DFT results

Task: estimate the HSE06@PBE result for CaHfO2F2 [R3m].
Answer: calculated E_g 6.4 eV

Task: estimate the hybrid DFT (HSE06) result for In2Al2N3P(010) [Cm] (7.0 Å slab).
Answer: calculated E_g 2.1 eV

Q: What does vdW-DF-cx give for BaSrHf2O6 [Cmmm]?
A: The calculated E_g is 3.6 eV.

Q: What does AM05 give for HfVO4 [I-4m2]?
A: The net spin moment is 0.2 μ_B/atom.

Task: estimate the PBEsol0 result for N substituting for O (next to 3 Na and 1 Te) in Na2TeO [P31m] (11.1% N).
Answer: total spin magnetic moment of the cell 1 Bohr magnetons and max. atomic spin moment m_s 0.502 Bohr magnetons

Task: estimate the DFT (PBEsol) result for the Pb_In defect (site 2 of 3) in In3Al2P4As [Cm] (substituted fraction x = 1/9) (remark: doubtful).
Answer: total spin magnetic moment of the cell 0.304 Bohr magnetons and max. atomic spin moment m_s 0.032 Bohr magnetons

Task: estimate the DFT (r2SCAN) result for ThTl3(111) [Pm-3m] (8.2 Å slab).
Answer: surface energy per unit area 0.8 J/m2

When SnS (Pnma) is measured, the ionisation energy is 4.71 eV (single crystal, 300 K, XPS).
Task: estimate the HSEsol result for the (110) surface of α-SnS [Pnma] (3.8 Å film).
Answer: valence band maximum below the vacuum level 5.7 eV

Measurements on In0.5Al0.5P (zincblende random alloy, F-43m) find a smallest direct gap of 2.6 eV (film, low-temperature optical absorption).
Task: estimate the PBE+D3(BJ) result for InAlP2 [Pmn21].
Answer: calculated E_g 1.4 eV

Task: estimate the DFT-LDA result for Sr substituting for Ba in BaPtP [P213] (1 in 8) (remark: doubtful: it includes the strain energy of another functional's geometry).
Answer: ΔE_sub 0.1 eV

Task: estimate the DFT (PBEsol) result for BSb [F-43m].
Answer: a-axis length 5.234 Å

Q: What does DFT-LDA give for the Pb_As defect (site 2 of 2) in TiP-type zirconium monoarsenide [P63/mmc] (substituted fraction x = 1/16) (remark: doubtful: it includes the strain energy of another functional's geometry)?
A: The ΔE_sub is 2.1 eV.